First-principles data

At the vdW-DF2 level, MoAl12 in Im-3 shows a DOS within ~0.4 eV of EF of 0.365 states/eV per atom. According to v2-sregTM, Br replacing S (Br_S) in AgSO4 in P-1 (substitution level 1/6) has a DOS within ~0.4 eV of EF of 0.327 states/eV per atom. According to PBEsol, a neutral Al-on-Ni antisite (Al_Ni) in CoNi2CuAl4 in R-3m (32-atom host supercell) has a DOS within ~0.4 eV of EF of 0.383 states/eV per atom. At the r2SCAN+SOC level, Sb replacing Mo (Sb_Mo) in A15 Mo3Ge (substitution level 1/24) shows a DOS within ~0.4 eV of EF of 0.521 states/eV per atom. According to HSE06, Te replacing P (Te_P) in Y2Rh5P2 in P4/mmm (substitution level 1/8) has a DOS within ~0.4 eV of EF of 0.312 states/eV per atom. At the r2SCAN+D3(BJ)-ATM+SOC level, a neutral Ta-on-Ru antisite (next to 4 Ta and 4 Ti) in Ti3Ta2NbRu6 in P-3m1 (36-atom cell) shows a DOS within ~0.4 eV of EF of 0.747 states/eV per atom. At the PBEsol level, Ag substituting for Mn in Na2MnTiS4 in P2/m (1 in 4) shows a DOS within ~0.4 eV of EF of 0.390 states/eV per atom, an electron spin polarization in an energy window around EF of 9.89 %, a total magnetic moment per cell of 4.526 Bohr magnetons and a maximum local spin moment of 3.849 Bohr magnetons. At the PBEsol level, HfNb2Ir9 in P-3m1 shows a DOS within ~0.4 eV of EF of 0.487 states/eV per atom, a G_VRH of 205.8 GPa, a VRH Young's modulus of 512.1 GPa, a maximum phonon frequency at Γ (simulation cell) of 223.8 cm^-1, a NbIr3–HfIr3 mixing energy (Pm-3m endmembers as reference) of -13.90 meV per atom and a Poisson's ratio (Hill) of 0.244. According to HSE06, Ca2Pd2CuGe3 in Pm has a DOS within ~0.4 eV of EF of 0.418 states/eV per atom. According to HSE06, HfTi3Ge2 in Fmm2 has a DOS within ~0.4 eV of EF of 0.735 states/eV per atom. At the PBEsol level, BaCaCoWO6 in F-43m shows a DOS within ~0.4 eV of EF of 0.329 states/eV per atom, an electron spin polarization in an energy window around EF of -83.18 % and a maximum local spin moment of 2.592 Bohr magnetons. According to vdW-DF2, Ta3Mo13 in Amm2 has a DOS within ~0.4 eV of EF of 0.558 states/eV per atom. According to optPBE-vdW, RuNi3InSi7 in P1 (near pair) has a DOS within ~0.4 eV of EF of 0.294 states/eV per atom. According to HSE06, a neutral Au-on-Zr antisite (Au_Zr) (14-fold site) in Zr4PdAu in P4/mmm (24-atom host supercell) has a DOS within ~0.4 eV of EF of 0.621 states/eV per atom. Experiment gives Ni3Al (Pm-3m) an ordered moment of 0.075 μB (cubic Cu3Au type (L1_2), for Ni, magnetisation). At the r2SCAN level, γ′-Ni3Al in Pm-3m shows a DOS within ~0.4 eV of EF of 0.607 states/eV per atom, an electron spin polarization in an energy window around EF of -51.01 % and a maximum local spin moment of 0.343 Bohr magnetons. According to PBEsol, neutral interstitial Ag (Ag_i) in Mg5RhAg in P4/mmm (28-atom host supercell) has a DOS within ~0.4 eV of EF of 0.404 states/eV per atom. According to WC, Cu4Ge in I4/m has a DOS within ~0.4 eV of EF of 0.260 states/eV per atom. According to r2SCAN, Al replacing Ge (Al_Ge) in Mg3IrGa3Ge2 in P31m (substitution level 1/6) has a DOS within ~0.4 eV of EF of 0.310 states/eV per atom. According to PBEsol, a neutral Zn-on-Sc antisite (Zn_Sc) in Sc3Co2Zn3 in P-62m (24-atom host supercell) has a DOS within ~0.4 eV of EF of 0.767 states/eV per atom. According to r2SCAN, Hg replacing In (Hg_In) in Ir3InB in R-3m (substitution level 1/7) has a DOS within ~0.4 eV of EF of 0.392 states/eV per atom. According to rSCAN, Si replacing Al (Si_Al) in C38-type MnAlGe (substitution level 1/8) has a DOS within ~0.4 eV of EF of 0.373 states/eV per atom, an electron spin polarization in an energy window around EF of 27.78 %, a total magnetic moment per cell of 19.89 Bohr magnetons and a maximum local spin moment of 2.746 Bohr magnetons. At the r2SCAN+rVV10 level, a neutral V vacancy (site 2 of 3) in WV3SeTe7 in R3m (36-atom cell) (remark: doubtful: the cells may differ in a second way, such as a distortion that only some of them made, so their differences needn't come from the stated change) shows a DOS within ~0.4 eV of EF of 0.337 states/eV per atom, an electron spin polarization in an energy window around EF of 32.67 % and a total magnetic moment per cell of 7.787 Bohr magnetons. According to PBEsol, P replacing C (P_C) in TaMo4CN4 in P3m1 (substitution level 1/4) has a DOS within ~0.4 eV of EF of 0.416 states/eV per atom. At the PBEsol level, a neutral H interstitial defect (H_i) in BaIrPdO6 in P312 (27-atom host supercell) (remark: doubtful: the moment doesn't fit the electron count, so bands are partly filled on this k-mesh) shows a DOS within ~0.4 eV of EF of 0.455 states/eV per atom, an electron spin polarization in an energy window around EF of -8.06 %, a total magnetic moment per cell of 6.735 Bohr magnetons and a maximum local spin moment of 0.990 Bohr magnetons. At the SOGGA level, V3CuAg in Fmm2 shows a DOS within ~0.4 eV of EF of 0.839 states/eV per atom. According to BEEF-vdW, Ga substituting for In in LaNi2In in Pmma (1 in 8) has a DOS within ~0.4 eV of EF of 0.678 states/eV per atom. At the r2SCAN-L level, Rh3Bi2S2 in R-3m shows a DOS within ~0.4 eV of EF of 0.529 states/eV per atom. At the PBEsol level, a neutral vacant Y site (Va_Y) in YB in Cmcm (36-atom host supercell) shows a DOS within ~0.4 eV of EF of 0.648 states/eV per atom. According to OFR2, TaW3S2Se6 in Pmm2 has a DOS within ~0.4 eV of EF of 0.321 states/eV per atom. According to PBEsol, La2MnPt3As4 in P-4m2 (remark: not the ground state) has a DOS within ~0.4 eV of EF of 0.506 states/eV per atom, an electron spin polarization in an energy window around EF of -32.93 % and a maximum local spin moment of 3.371 Bohr magnetons. According to MGGAC, Al replacing Ga (Al_Ga) (next to 6 Cr, 4 Ga and 4 Mn) in Cr3MnGa2 in P4mm (substitution level 1/8) has a DOS within ~0.4 eV of EF of 0.710 states/eV per atom. According to LDA (VWN), a neutral Co-on-Mo antisite (Co_Mo) in MoCo2Al in Fm-3m (32-atom host supercell) has a DOS within ~0.4 eV of EF of 1.143 states/eV per atom, an electron spin polarization in an energy window around EF of -16.45 %, a total magnetic moment per cell of 18.77 Bohr magnetons and a maximum local spin moment of 1.522 Bohr magnetons.